When arsenic replacing phosphorus (As_P) in zirconium ruthenium phosphide (space group Pnma) (12.5% As doping) is calculated with r²SCAN, the a is 6.466 Å, the unit-cell edge length b is 3.897 Å, the cell length c is 7.344 Å, the average bond length at the dopant site (9 nearest neighbors) is 2.668 Å and the relative variation of the volume per atom is 1.022 %.
When TaWS2Se2 (space group P3m1) is calculated with PBE+D3(BJ), the a is 3.290 Å and the cell length c is 12.36 Å.
When CoPdNiSi6 (space group P3m1) is calculated with r²SCAN, the a is 3.824 Å and the cell length c is 9.712 Å.
When zirconium mononitride (space group P63/mmc) is calculated with GGA-PBE, the a is 3.199 Å and the cell length c is 5.693 Å.
We ran PBE+D3(BJ) on As substituting for Se in SnSSe (space group P63mc) (under +1.6% of biaxial strain in the (0001) plane (on the ordered crystal's own axes), 1 in 8) and found that its a is 3.814 Å, its cell length c is 11.18 Å, its average bond length at the dopant site (3 nearest neighbors) is 2.709 Å and its relative variation of the volume per atom is -3.186 %.
When wurtzite zinc(II) sulfide (space group P63mc) is calculated with GGA-PBE, the a is 3.843 Å, the cell length c is 6.302 Å, the ρ is 4.016 g/cm³, the mean NN distance is 2.355 Å and the min. internuclear distance is 2.355 Å. Measurements on it find a = 3.814, c = 6.258 Å (wurtzite, metastable phase, stable above 1020 C) and a density of 4.09 g/cm³ (wurtzite 2H, X-ray density).
We ran GGA-PBEsol on germanium replacing silicon (Ge_Si) in Ba3Al2Si2 (space group Immm) (25% Ge doping) and found that its a is 4.265 Å, its unit-cell edge length b is 5.020 Å, its cell length c is 19.83 Å, its average bond length at the dopant site (2 nearest neighbors) is 2.564 Å and its relative variation of the volume per atom is 0.418 %.
We ran GGA-PBEsol on RbAuO2 (space group Cmcm) and found that its a is 4.726 Å, its unit-cell edge length b is 12.09 Å, its cell length c is 6.030 Å, its ρ is 6.059 g/cm³, its mean NN distance is 2.201 Å and its min. internuclear distance is 2.007 Å. Experimentally, it has a = 4.56, b = 12.3, c = 5.96 Å (diffraction, on the paper's own axes) and a density of 6.2 g/cm³ (KCuO2 type, X-ray diffraction).
We ran GGA-PBEsol on Ga2PSb (space group Cm) and found that its a is 7.075 Å, its unit-cell edge length b is 4.088 Å, its cell length c is 13.59 Å, its ρ is 5.015 g/cm³, its mean NN distance is 2.448 Å and its Ga–neighbour distance averaged over the 4 closest atoms is 2.508 Å.
We ran GGA-PBEsol on GaAlO3 (space group P1) and found that its a is 2.984 Å, its unit-cell edge length b is 5.738 Å and its cell length c is 6.201 Å.
When indium replacing molybdenum (In_Mo) in molybdenite (molybdenum(IV) sulfide) (space group P63/mmc) (substituted fraction x = 1/8) is calculated with PBE+D3(BJ), the a is 3.222 Å, the cell length c is 11.91 Å, the average bond length at the dopant site (6 nearest neighbors) is 2.542 Å and the relative variation of the volume per atom is 3.336 %.
When aluminum replacing zinc (Al_Zn) (next to 3 S and 1 Te) in Zn6S4TeSe (space group R3) (substituted fraction x = 1/12) is calculated with GGA-PBEsol, the a is 6.805 Å, the cell length c is 19.22 Å, the average bond length at the dopant site (4 nearest neighbors) is 2.386 Å and the relative variation of the volume per atom is 1.535 %.
When lithium hexafluorotitanate (space group P42/mnm) is calculated with GGA-PBE, the a is 4.719 Å and the cell length c is 9.059 Å. Experimentally, it has a = 4.63, c = 8.935 Å (diffraction).
We ran GGA-PBE on lead replacing indium (Pb_In) (site 4 of 6) in In6N5P (space group Cm) (substituted fraction x = 1/18) and found that its a is 13.59 Å, its unit-cell edge length b is 3.689 Å, its cell length c is 8.759 Å, its average bond length at the dopant site (4 nearest neighbors) is 2.373 Å and its relative variation of the volume per atom is 1.204 %.
We ran GGA-PBEsol on gallium replacing iron (Ga_Fe) in HFeO2 (space group Pmn21) (substituted fraction x = 1/8) and found that its a is 2.804 Å, its unit-cell edge length b is 4.206 Å, its cell length c is 4.717 Å and its average bond length at the dopant site (6 nearest neighbors) is 1.968 Å.
When phosphorus replacing tellurium (P_Te) (next to 2 Bi and 1 Sb) in BiSbSeTe2 (space group Pm) (25% P doping) is calculated with PBE+D3(BJ), the a is 7.250 Å, the unit-cell edge length b is 4.150 Å, the cell length c is 9.941 Å, the average bond length at the dopant site (3 nearest neighbors) is 2.715 Å and the relative variation of the volume per atom is -7.020 %.